Computed values

Within PET-MAD-S 1.6 (machine-learned potential), tetragonal Sr$_{2}$ZrNbO$_{6}$ [P4/mmm] is found to have a volume of 13.7 Å³ per atom.
MgZn3S4 [P-43m] (-0.5% biaxial strain in the (111) plane) was studied in PBE, where its volume equals 20.7 Å³ per atom.
Within MEAM (force field), Cu3Ni [I4/mmm] (+1% uniaxial strain along [100]) is found to have a volume of 11.6 Å³ per atom.
Within PET-OMat-S (machine-learned potential), cubic LiCuS [F-43m] is found to have a volume of 14.2 Å³ per atom.
rhombohedral InGaNSb [R3m] (+2.4% isotropic strain within the (0001) plane) was studied in MACE-MPA-0 (machine-learned potential), where its volume equals 22.9 Å³ per atom.
trigonal InGa$_{3}$TeSe$_{3}$ [P3m1] ([11-20] axis strained uniaxially by +3%) was studied in PBE+D3(BJ), where its volume equals 27.4 Å³ per atom.
Sr3HfTi2O9 [P4/mmm] (+0.5% biaxial strain in the (100) plane) was studied in PBEsol, where its volume equals 12.6 Å³ per atom.
cubic Li$_{3}$Sb [Fm-3m] was studied in vdW-DF-C09, where its volume equals 17.6 Å³ per atom. When Li3Sb (Fm-3m) is measured, the volume is 17.75 Å³/atom (diffraction).